Simulation summary

formula & symmetry & case & measured & theory & volume [Å³ per atom] \\
\hline
C$_{2}$H$_{3}$AuClN & P2$_{1}$/m & at a pressure of 1 GPa & - & SevenNet-l3i5+D3(BJ) (machine-learned potential) & 12.7 \\
B4 Mn1 & Immm & magnetic configuration: parallel & B4 Mn1 (C2/m): volume = 7.33 Å³/atom (diffraction) & LDA & 7.0 \\
Cu2 Ge1 Se4 Sr1 & P3$_{2}$21 & - & - & r2SCAN & 24.1 \\
potarite (PdHg) & P4/mmm & - & volume = 16.95 Å³/atom (diffraction) & LDA & 16.5 \\
TlSe-type InGaSe2 & I4/mcm & - & - & PBEsol & 24.5 \\
Mo1 P2 & Cmc2$_{1}$ & under biaxial strain of +0.8% in the (001) plane & - & SevenNet-0 (machine-learned potential) & 15.0 \\
C1 Sn1 & R3m & - & - & r2SCAN & 16.1 \\
Fe1 O6 Pb2 Sn1 & R3 & - & - & r2SCAN+rVV10 & 15.3 \\